First-principles data

compound, symmetry, case, observed, functional, result
Au2AgSn, P-6m2, -, -, DFT-LDA, lattice constant a 4.155 Å; lattice constant c 5.502 Å
GeSb2SeTe3, -, "Br_Se defect in a sheet, on 1 of 4 sublattice sites", -, DFT (PBEsol), lattice constant a 4.194 Å; height between the outermost atoms 10.66 Å; mean distance from the doped site to its 3 nearest neighbours 2.893 Å; change in area per atom 3.289 %
NiPdFe2, #123, -, -, DFT (PBEsol), lattice constant a 3.615 Å; lattice constant c 3.677 Å
ordered TiGeSe0.5S0.5, #99, -, -, DFT-LDA, lattice constant a 3.496 Å; lattice constant c 7.627 Å
ordered AlP0.75As0.25, #38, -, -, DFT-LDA, lattice constant a 3.885 Å; lattice constant b 7.769 Å; lattice constant c 10.98 Å
HfTiCl8, P2, "I substituting for Cl (site 4 of 4), 1 in 24", -, PBE+D3(BJ), lattice constant a 6.124 Å; lattice constant b 7.379 Å; lattice constant c 6.323 Å; mean distance from the doped site to its 2 nearest neighbours 2.852 Å; change in volume per atom 2.910 %
AgCoNiAl3, P3m1, -, -, DFT (PBE), lattice constant a 4.185 Å; lattice constant c 5.304 Å; density 6.325 g/cm³; mean distance to the nearest neighbour 2.490 Å; shortest distance between two atoms 2.417 Å
β-tin Si, I41/amd, "Mn substituting for Si, 1 in 32", -, DFT (PBE), lattice constant a 4.801 Å; lattice constant c 2.654 Å; mean distance from the doped site to its 6 nearest neighbours 2.500 Å; change in volume per atom -0.364 %
TaHfC2, #123, -, "Ta0.5Hf0.5C (alloy, rock salt, Fm-3m): density 13.6 g/cm³ (X-ray diffraction)", DFT (PBEsol), lattice constant a 3.197 Å; lattice constant c 4.509 Å; density 13.82 g/cm³; mean distance to the nearest neighbour 2.254 Å; shortest distance between two atoms 2.254 Å
Ti4TaHf3Si8, #6, "Al_Si defect (site 8 of 8), with 6.25% aluminum", -, DFT (PBEsol), lattice constant a 5.090 Å; lattice constant b 3.668 Å; lattice constant c 13.50 Å; mean distance from the doped site to its 9 nearest neighbours 2.641 Å; change in volume per atom 0.756 %
CrNbN, #129, -, "a = 3.037, c = 7.391 Å (diffraction)", DFT (PBEsol), lattice constant a 2.995 Å; lattice constant c 7.269 Å; density 8.093 g/cm³; mean distance to the nearest neighbour 2.045 Å; shortest distance between two atoms 2.001 Å
CsCl-type HgLa, #221, "Sc_La defect, on 1 of 16 sublattice sites", -, DFT (PBE), lattice constant a 3.894 Å; mean distance from the doped site to its 8 nearest neighbours 3.207 Å; change in volume per atom -1.528 %
Al5GaN6, #157, "Si_N defect (site 2 of 3), on 1 of 18 sublattice sites", -, r2SCAN meta-GGA, lattice constant a 5.474 Å; lattice constant c 5.122 Å; mean distance from the doped site to its 4 nearest neighbours 2.249 Å; change in volume per atom 4.911 %
MoW2Nb2, #8, -, -, r2SCAN meta-GGA, lattice constant a 10.16 Å; lattice constant b 3.204 Å; lattice constant c 7.190 Å; β of the conventional cell 134.9 °
Ga5InSe4S2, #8, -, -, PBE+D3(BJ), lattice constant a 16.03 Å; lattice constant b 3.766 Å; lattice constant c 11.82 Å; density 4.786 g/cm³; mean distance to the nearest neighbour 2.432 Å; β of the conventional cell 124.9 °
AuRbO, #139, "F_O defect, with 8.33% fluorine", -, DFT (PBEsol), lattice constant a 9.937 Å; lattice constant c 5.778 Å; mean distance from the doped site to its 2 nearest neighbours 2.595 Å; change in volume per atom 0.918 %
TiSnS3Se, P3m1, -, -, r2SCAN+D3(BJ), lattice constant a 3.583 Å; lattice constant c 23.83 Å
zinc monosulfide (ZnS), -, "film with its surfaces parallel to the (10-10) planes, ~10 Å thick", -, DFT (PBEsol), lattice constant a 3.781 Å; lattice constant b 6.206 Å; mean distance to the nearest neighbour 2.265 Å; height between the outermost atoms 7.996 Å
niobium tetratelluride (NbTe4), #124, -, "a = 6.499, c = 6.837 Å (subcell of incommensurately modulated structure)", DFT (PBE), lattice constant a 6.624 Å; lattice constant c 6.956 Å; density 6.565 g/cm³; mean distance to the nearest neighbour 2.907 Å; shortest distance between two atoms 2.907 Å
GaIn2Sb3, #156, "Si_In defect (site 1 of 2), on 1 of 8 sublattice sites", -, DFT (PBEsol), lattice constant a 4.494 Å; lattice constant c 11.02 Å; mean distance from the doped site to its 4 nearest neighbours 2.639 Å; change in volume per atom -1.579 %
Au2SrO4, #88, -, "a = 6.182, c = 10.17 Å (diffraction)", DFT (PBEsol), lattice constant a 6.177 Å; lattice constant c 10.15 Å
ordered Na0.5Li0.5NbO3, #146, -, -, DFT (PBE), lattice constant a 5.393 Å; lattice constant c 14.01 Å
K3Cl2Br, Immm, -, -, DFT (PBE), lattice constant a 4.578 Å; lattice constant b 6.500 Å; lattice constant c 13.76 Å; density 2.174 g/cm³; mean distance to the nearest neighbour 3.197 Å; shortest distance between two atoms 3.174 Å
ordered ZnS0.5Se0.5, #160, -, -, r2SCAN meta-GGA, lattice constant a 3.908 Å; lattice constant c 19.16 Å
Li3LaCSe, P3m1, -, -, DFT (PBE), lattice constant a 4.033 Å; lattice constant c 6.805 Å; density 4.343 g/cm³; mean distance to the nearest neighbour 2.383 Å; mean distance from Se to its 7 nearest neighbours 2.617 Å
ordered ZrS0.5SeTe0.5, #156, -, -, r2SCAN+D3(BJ), lattice constant a 3.714 Å; lattice constant c 26.28 Å
Sc8P3I3, #2, -, -, DFT (PBE), lattice constant a 3.748 Å; lattice constant b 7.071 Å; lattice constant c 12.96 Å
NiCoSi4, #166, "Pt_Co defect, on 1 of 4 sublattice sites", -, DFT (PBE), lattice constant a 3.854 Å; lattice constant c 18.88 Å; mean distance from the doped site to its 8 nearest neighbours 2.459 Å; change in volume per atom 3.837 %
stishovite (silicon(IV) oxide), #136, -, "a = 4.181, c = 2.667 Å (300 K, diffraction), density 4.287 g/cm³ (stishovite, X-ray density)", DFT (PBEsol), lattice constant a 4.194 Å; lattice constant c 2.683 Å; density 4.228 g/cm³; mean distance to the nearest neighbour 1.768 Å; shortest distance between two atoms 1.768 Å
indium monophosphide (InP), -, -, "a = 5.868 Å (zincblende, 77 K), density 4.78 g/cm³ (zincblende)", DFT (PBEsol), lattice constant a 5.874 Å; density 4.779 g/cm³; mean distance to the nearest neighbour 2.543 Å; mean distance from In to its 4 nearest neighbours 2.543 Å
vaesite (nickel disulphide), -, -, a = 5.67 Å (pyrite type), DFT (PBEsol), lattice constant a 5.518 Å
ordered AgGaS1.5Se0.5, #1, -, -, DFT (PBE), lattice constant a 5.794 Å; lattice constant b 5.887 Å; lattice constant c 6.754 Å; density 4.798 g/cm³; mean distance to the nearest neighbour 2.394 Å; mean distance from Se to its 4 nearest neighbours 2.558 Å